Computed values

1. ordered Sn0.75Si0.25C (Amm2), Imm2 configuration: DFT (PBE) (remark: doubtful) mean electronic relative permittivity 9.439
2. BN (F-43m), -2% biaxial strain in the (001) plane: DFT-LDA mean electronic relative permittivity 4.516, long-wavelength refractive index (mean over directions) 2.125, birefringence (extraordinary less ordinary index) 0.033 [experimental value: unstrained BN (cubic, F-43m): electronic permittivity 4.5 (300 K), refractive index 2.12; unstrained BN (hexagonal layered (hBN), P63/mmc): size of the birefringence 0.9 (single crystal, at 250 nm, optically negative, imaging spectroscopic ellipsometry)]
3. TlCl (Fm-3m), +0.75% uniaxial strain along [001]: DFT (PBEsol) mean electronic relative permittivity 4.190 [experimental value: unstrained TlCl (Pm-3m): electronic permittivity 5.1 (table mostly at 300 K)]
4. titanium orthosilicate (TiSiO4) (P-6m2), +1% uniaxial strain parallel to [11-20]: DFT (PBE) mean electronic relative permittivity 2.596, long-wavelength refractive index (mean over directions) 1.611
5. layered lithium cobaltate, +4.5% uniaxial strain parallel to [0001]: DFT (PBEsol) (remark: doubtful) mean electronic relative permittivity 8.589, long-wavelength refractive index (mean over directions) 2.931
6. ZrO2 (P42/nmc), +2% biaxial strain in the (001) plane: DFT (PBEsol) mean electronic relative permittivity 5.591, long-wavelength refractive index (mean over directions) 2.365, birefringence (extraordinary less ordinary index) -0.206 [experimental value: ZrO2 (tetragonal, P42/nmc): refractive index 2.05 (film, visible region, approximate); unstrained ZrO2 (phase not stated): size of the birefringence 0.07; unstrained ZrO2 (tetragonal, P42/nmc): electronic permittivity 4.9 (orientation average)]
7. rock-salt sodium fluoride: DFT (PBEsol) mean electronic relative permittivity 1.884, long-wavelength refractive index (mean over directions) 1.373, birefringence (extraordinary less ordinary index) 0.000 [experimental value: electronic permittivity 1.74 (NaCl structure, square of refractive index), refractive index 1.327 (villiaumite, at 589 nm)]
8. cubic zinc telluride: DFT (PBE) (remark: doubtful) mean electronic relative permittivity 9.102, long-wavelength refractive index (mean over directions) 3.017 [experimental value: electronic permittivity 7.28 (300 K), refractive index 2.7 (zincblende, 300 K)]